DFT results

Q: What does r²SCAN+D3(BJ) give for ZrSSe in P3m1 (+3% biaxial strain in (0001), no Poisson relaxation)?
A: The mean nearest-neighbour distance is 2.630 Å, the shortest Zr–neighbor distance in the first coordination shell is 2.586 Å and the longest Zr bond length in the first coordination shell is 2.719 Å.

Q: What does GGA-PBEsol give for Ga3PAs2 in I4/mmm?
A: The elastic constant C33 is 159.5 GPa, the elastic constant C44 is 9.11 GPa and the ν_VRH is 0.394.

Q: What does TM give for CuPt4 in I4/m (remark: doubtful: it includes the strain energy of another functional's geometry)?
A: The formation enthalpy is -0.06 eV atom⁻¹.

Q: What does GGA-PBEsol give for MgHfGa2 in P4/mmm?
A: The Debye temperature derived from elastic moduli is 348.3 K.

Task: estimate the MS2 result for molybdenum phosphide (MoP) in P-6m2 (+1.5% biaxial strain in (0001), no Poisson relaxation).
Answer: DOS within ~0.2 eV of E_F 0.422 states/eV per atom, average Fermi velocity 5.787 10⁵ m/s, elastic strain energy 9.304 meV/atom and direction-averaged in-plane stress σ_ip (positive for tension) 6.722 GPa

Q: What does HSE12 give for Na2YBiO4 in P2/m?
A: The polycrystalline transverse sound velocity is 2.860 km s⁻¹ and the Debye temperature derived from elastic moduli is 389.6 K.

Task: estimate the PBEsol+D3 result for CsLiZnO2 in P3m1.
Answer: atomic volume 14.2 Å³/atom

Task: estimate the GGA-PBEsol result for Ba2Zn4Bi3P in C222 (+3% biaxial strain in (001), no Poisson relaxation).
Answer: calculated band gap E_g 0.00 eV

Task: estimate the LDA result for SnZrCl6 in R-3 (ε_[0001] = +1.6%, uniaxial).
Answer: calculated band gap E_g 1.95 eV

Task: estimate the GFN1-xTB (tight binding) result for Ge5C3 in R3m.
Answer: DOS within ~0.2 eV of E_F 0.232 states/eV per atom, Voigt–Reuss–Hill shear modulus 19.12 GPa, E_VRH 51.62 GPa, elastic constant C11 173.4 GPa, elastic constant C12 72.49 GPa and elastic constant C13 11.70 GPa

Task: estimate the r²SCAN result for NiCuAl in Cmcm (+2.4% (010) biaxial strain) (remark: without LO-TO splitting).
Answer: highest-frequency Γ mode without LO–TO splitting 346 1/cm

Task: estimate the GGA-PBEsol result for YRuCu in Imma (remark: without LO-TO splitting).
Answer: highest-frequency Γ mode without LO–TO splitting 266 1/cm

Q: What does GGA-PBEsol give for MgCd2SeTe2 in P3m1 (remark: doubtful)?
A: The static dielectric constant is 10.5.

Q: What does GGA-PBEsol give for CuPtF6 in R-3?
A: The bulk modulus B_0 is 38 GPa.

Task: estimate the PET-OMAD-S (machine-learned potential) result for Sc2GaN3 in Immm.
Answer: Voigt–Reuss–Hill shear modulus 129.8 GPa, E_VRH 322.2 GPa, ν_VRH 0.242, longitudinal wave velocity of the polycrystalline aggregate 8.513 km s⁻¹, polycrystalline transverse sound velocity 4.969 km s⁻¹ and Debye temperature derived from elastic moduli 746.5 K

Task: estimate the GGA-PBEsol result for barium disilicide (BaSi2) in I41/amd.
Answer: basal-plane resistivity due to electron-phonon scattering at 300 K 43.17 micro-ohm cm, phonon resistivity ρ_ph parallel to c at T = 300 K 75.74 micro-ohm cm, electron-phonon mass enhancement parameter λ 0.413 and electron mean free path λ (300 K) 6.122 nm

Task: estimate the PET-OMat-S (machine-learned potential) result for Li2Ni4As3P in Amm2.
Answer: bulk modulus B_0 90 GPa

Task: estimate the BEEF-vdW result for D019 WCo3 in P63/mmc (-1.5% biaxial strain in the (10-10) plane).
Answer: DOS within ~0.2 eV of E_F 0.607 states/eV per atom, degree of spin polarisation around E_F -29.06 % and largest local magnetic moment (spin contribution) 0.400 μB

Task: estimate the HSE06 result for ordered In0.6Al0.4As in R3m (under an applied pressure of 4 GPa).
Answer: relative volume change -5.373 %

Q: What does HSE06 give for SnB2ZrS3O3 in P1?
A: The calculated band gap E_g is 2.91 eV.

Q: What does HISS+SOC give for W2N in Pnnm (on the lattice of Nb2N)?
A: The DOS within ~0.2 eV of E_F is 0.394 states/eV per atom.

Task: estimate the GW (G0W0 from PBE) result for lithium cyanamide (Li2CN2) in I4/mmm.
Answer: calculated minimum direct band gap 5.909 eV

Q: What does LDA give for In2Ga2P3Sb in Cmm2?
A: The formation enthalpy is -0.20 eV atom⁻¹.

Task: estimate the GGA-PBEsol result for NiSnO2 in P63/mmc (remark: not the ground state).
Answer: DOS within ~0.2 eV of E_F 0.539 states/eV per atom and degree of spin polarisation around E_F 68.77 %

Task: estimate the LDA result for Sn2Pb3S3Se2 in R-3m (remark: doubtful: it includes the strain energy of another functional's geometry).
Answer: formation enthalpy -0.54 eV atom⁻¹

Task: estimate the GGA-PBEsol result for CaAuBi in P63mc.
Answer: formation enthalpy -0.70 eV atom⁻¹

Task: estimate the GGA-PBEsol result for La2Zn2AsSbO2 in P4mm (+2.4% biaxial strain in (001), no Poisson relaxation) (remark: without LO-TO splitting).
Answer: highest-frequency Γ mode without LO–TO splitting 379 1/cm

Q: What does GGA-PBEsol give for SrMg2In in F-43m?
A: The formation enthalpy is -0.21 eV atom⁻¹.

Task: estimate the GGA-PBEsol result for chalcopyrite CuBSe2 (+0.5% (001) biaxial strain) (remark: without LO-TO splitting).
Answer: highest-frequency Γ mode without LO–TO splitting 581 1/cm

Task: estimate the GGA-PBEsol result for BaLaCa2Pt in P4/mmm.
Answer: ρλ perpendicular to the c-axis 29.22 10⁻¹⁶ Ω m², ρλ along the c-axis 23.04 10⁻¹⁶ Ω m², ν_VRH 0.281, longitudinal wave velocity of the polycrystalline aggregate 3.353 km s⁻¹, polycrystalline transverse sound velocity 1.850 km s⁻¹ and Debye temperature derived from elastic moduli 183.7 K

Q: What does LDA give for RbAuS2O8 in P-1?
A: The atomic volume is 13.6 Å³/atom.
When it is measured, the volume is 14.54 Å³/atom (diffraction).

Task: estimate the MACE-MPA-0 (machine-learned potential) result for TaV2N3 in P4/mmm.
Answer: bulk modulus B_0 254 GPa